compound & space group & system & functional & remark & result & measured \\
\hline
Hf$_2$ZrSe$_4$Te$_2$ & No. 12 & - & vdW-DF-cx & - & mean density of states in a window of roughly ±0.2 eV centred on E$_F$ 0.162 states/eV per atom & - \\
In$_2$GaAlO$_6$ & No. 187 & neutral Ga self-interstitial (Ga$_\text{i}$), 30 atoms per supercell, pure elements as reference & PET-OMat-S (machine-learned potential) & - & defect formation enthalpy ΔH$_f$ 3.97 eV & - \\
O3-KCrS$_2$ & - & - & MACE-MPA-0 (machine-learned potential) & - & atomic volume 20.5 Å³ per atom & volume 19.99 Å³/atom (diffraction) \\
NbW2CN2 & P-6m2 & Cl substituting for N, 1 in 8 & GGA-PBEsol & doubtful & substitution energy E$_{sub}$ 5.46 eV & - \\
Ti2SiGe & C2/m & - & PW91 & doubtful: it includes the strain energy of another functional's geometry & E$_f$ -0.47 eV per atom & - \\
La2Al2I & P63/mmc & neutral I interstitial, 40-atom cell, from the pure elements & r2SCAN meta-GGA & doubtful & defect formation enthalpy ΔH$_f$ 0.63 eV & - \\
Ba$_2$CoCuO$_6$ & No. 164 & - & GGA-PBEsol & - & net magnetization 0.00 Bohr magnetons per atom & - \\
zinc-blende InSb(110) slab & - & film thickness 6.9 Å & GGA-PBEsol & - & E$_{surf}$ 0.47 J m-2 & - \\